Computed values

crystal & space group & system & experiment & functional & remark & low-frequency dielectric constant \\
\hline
Ba2TlVO6 & R-3, no. 148 & - & - & DFT-PBEsol & doubtful & 92.7 \\
SnGe2SiO8 & Cmmm, no. 65 & - & - & DFT-PBEsol & - & 14.7 \\
strontium carbide & P-1, no. 2 & at the lattice parameters of CaC2 & - & DFT-PBEsol & - & 8.5 \\
Sc2SbPO6 & R3m, no. 160 & - & - & DFT-PBEsol & - & 11.5 \\
Li4UO5 & I4/m & +1.5% biaxial strain in the (001) plane & - & DFT-r2SCAN & - & 16.9 \\
SrMg3SnN4 & Cm, no. 8 & - & - & DFT-PBEsol & doubtful & 20.4 \\
ScAsS4 & I-4 & - & - & DFT-PBEsol & doubtful & 14.2 \\
Cs4HClBr2 & P2/m & - & - & DFT-PBEsol & - & 7.2 \\
GaAsS4 & I-4, no. 82 & - & - & DFT-PBEsol & - & 9.8 \\
Ga2CS & I-42d, no. 122 & - & - & DFT-PBEsol & - & 13.0 \\
NaH6PO6 & P212121, no. 19 & pressurized to 2.5 GPa & - & DFT-r2SCAN & - & 5.3 \\
SnBi2HfO6 & R3, no. 146 & - & - & DFT-PBEsol & - & 60.7 \\
Mg3Sc2O6 & R3m & - & - & DFT-PBEsol & - & 14.3 \\
vacancy-ordered double perovskite Rb2PtCl6 & Fm-3m & +1% biaxial strain in the (001) plane, other dimensions held & - & DFT-PBEsol & - & 6.8 \\
Cd5SeTe4 & I-4, no. 82 & - & - & DFT-PBEsol & doubtful & 12.5 \\
Y3ScGa4O12 & Pm, no. 6 & - & - & DFT-PBEsol & - & 22.1 \\
Na3InCl6 & R-3, no. 148 & - & - & DFT-PBEsol & - & 6.8 \\
AgP3O8 & C2/m, no. 12 & - & - & DFT-PBEsol & - & 7.4 \\
Cs2Au2HfSe4 & C222, no. 21 & - & - & DFT-PBEsol & doubtful & 10.0 \\
Mg2GaAl3O8 & R3m, no. 160 & - & - & DFT-PBEsol & - & 8.9 \\
AgNCO & R3m, no. 160 & - & - & DFT-PBEsol & - & 6.6 \\
LiO2Cl & Cmcm, no. 63 & - & - & DFT-PBEsol & - & 5.2 \\
LiBGeO4 & I-4 & -0.5% biaxial strain in the (110) plane & unstrained LiBGeO4 (I-4): static permittivity 6.28 (polycrystal, 97% dense, Hakki-Coleman microwave resonator) & DFT-PBEsol & - & 6.5 \\
cesium uranate & I4/mmm, no. 139 & biaxially strained by +2.25% in the (001) plane, cell otherwise fixed & - & DFT-r2SCAN & - & 14.9 \\